Simulation summary

| Crystal | Space group | Case | Functional | Remark | Result | lab value |
|---|---|---|---|---|---|---|
| rocksalt lanthanum arsenide | #225 | +0.5% uniaxial strain along [110] | MACE-MPA-0 (machine-learned potential) | - | average volume per atom 29.9 Å3/atom | unstrained LaAs (Fm-3m): volume 28.72 Å³/atom (diffraction) |
| W2S3Te | Imm2 | +1.2% biaxial strain in the (010) plane | PBE+D3(BJ) | - | lattice parameter a 3.274 Å; cell length b 25.71 Å; unit cell dimension c 5.627 Å; volumetric mass density 8.295 g/cm3; mean NN distance 2.465 Å; shortest W–X distance (X in the first shell) 2.399 Å | - |
| magnesium zinc oxide (Mg3ZnO4) | #166 | - | rigid-ion Morse (force field) | - | energy per atom referenced to the R3m structure -52.87 meV atom⁻¹ | - |
| palladium thiophosphate | #164 | +1.5% uniaxial strain along [1-100] | GLLB-SC | - | orientationally averaged effective hole mass (harmonic average) 1.563 m0 | - |
| calcium silver gallium antimonide (CaAgGaSb2) | #156 | -0.5% biaxial strain in the (10-10) plane | SevenNet-0 (machine-learned potential) | - | E_strained − E_unstrained 0.161 meV atom⁻¹; mean biaxial stress (tension positive) -0.202 GPa | - |
| SnSi5C6 | #156 | -4.5% uniaxial strain along [0001] | PBEsol | - | average transverse strain 0.643 % | - |
| rutile-type silicon dioxide | - | +3% uniaxial strain along [110] | PBEsol | - | computed VBM–CBM gap 5.04 eV | unstrained SiO2 (P42/mnm): optical gap 8.75 eV (single crystal, 290 K, optical absorption threshold) |
| gold lead tin oxide (Au2PbSnO4) | #164 | - | PW91 | - | electronic density of states near the Fermi level (within about 0.2 eV) 0.365 states/eV per atom | - |
| tantalum molybdenum carbide (TaMo3C4) | #221 | on the lattice of TaV3C4 | MACE-MPA-0 (machine-learned potential) | - | bulk modulus K 506 GPa | - |
| tungsten niobium silicide (WNb3Si4) | #6 | - | PBE | - | ΔH_f -0.41 eV/atom | - |
| Co-Ag-Zn compound CoAgZn2 | #123 | +1% biaxial strain in the (001) plane | PBEsol | doubtful | electronic density of states near the Fermi level (within about 0.2 eV) 0.473 states/eV per atom | - |
| lead fluosilicate | #148 | -0.5% biaxial strain in the (10-10) plane | LDA | - | unit cell dimension c 13.87 Å; volumetric mass density 5.815 g/cm3; mean NN distance 1.779 Å; shortest Pb–X distance (X in the first shell) 2.460 Å; longest Pb bond length in the first coordination shell 2.467 Å; strain component in the direction normal to (10-10) 0.518 % | - |